Calculated properties

Formula & Space group & Case & Theory & Cell volume per atom [A^3/atom] & expt. \\
\hline
rhombohedral CuCNSe & R3m, #160 & - & PET-OMat-S+D3(BJ) (machine-learned potential) & 19.3 & - \\
cubic SrCaAgBi & F4̄3m, #216 & - & SCAN & 29.6 & - \\
orthorhombic ordered Sr₂Si₀.₅Ge₀.₅O₄ & F222, #22 & - & r2SCAN+SOC & 15.6 & - \\
Li2Ba2PAs & P-6m2 & - & DFT (r2SCAN) & 26.4 & - \\
TiGeSi & P4/mmm & - & LAK & 15.3 & - \\
tetragonal Nb₇Mo & P4/mmm, #123 & - & PET-OMat-S (machine-learned potential) & 17.9 & - \\
tetragonal YLi₅F₈ & I4̄m2, #119 & - & r2SCAN+SOC & 9.9 & - \\
monoclinic YNbSe₄ & C2/c, #15 & (010)-plane biaxial strain: +2% & PET-MAD-S 1.6 (machine-learned potential) & 25.5 & - \\
rhombohedral ordered Cd₀.₂Hg₀.₄Zn₀.₄Se & R3m, #160 & - & DFT (LDA) & 25.3 & - \\
cubic Ru₇Cu & Fm3̄m, #225 & - & DFT (r2SCAN) & 13.4 & - \\
orthorhombic TaGa & Cmcm, #63 & - & DFT (r2SCAN) & 16.2 & - \\
trigonal HfSn₄S₆Se₄ & P3m1, #156 & (0001)-plane biaxial strain: +0.75% & r2SCAN+D3(BJ)-ATM & 24.5 & - \\
tetragonal TiTa₃ & P4/mmm, #123 & - & DFT (PBEsol) & 17.3 & - \\
monoclinic ordered In₀.₅Ga₀.₅As₀.₂₅P₀.₅Sb₀.₂₅ & P2, #3 & (100)-plane biaxial strain: -2% & MACE-MPA-0 (machine-learned potential) & 26.1 & - \\
triclinic ordered ZrTa₁.₅Nb₁.₅O₆ & P1, #1 & - & DFT (PBEsol) & 13.8 & - \\
orthorhombic YScGe₂ & Amm2, #38 & - & MS-B86bl & 21.1 & - \\
trigonal SnZn₄Te₅ & P3m1, #156 & - & DFT (r2SCAN) & 31.4 & - \\
Ta2V2CN & Pm & - & DFT (r2SCAN) & 12.2 & - \\
orthorhombic manganese monoselenide & Cmc2₁, #36 & - & r2SCANh & 25.5 & MnSe (P63mc): volume = 24.70 Å³/atom (diffraction) \\
orthorhombic aluminum orthoniobate & Cmmm, #65 & uniaxial strain ε = -1.5% along [100] & SCAN+rVV10 & 10.1 & - \\
tetragonal TiNb₂Ni₂Ru & I4/mmm, #139 & - & DFT (r2SCAN) & 14.3 & - \\
orthorhombic Hf₂Nb₂CN₂ & Imm2, #44 & - & PET-OMat-S (machine-learned potential) & 13.0 & - \\
trigonal HfNb₃Si₂C₆ & P3m1, #156 & - & DFT (r2SCAN) & 13.2 & - \\
trigonal K₆O₂S & P3̄1m, #162 & - & PET-OMat-S (machine-learned potential) & 31.7 & - \\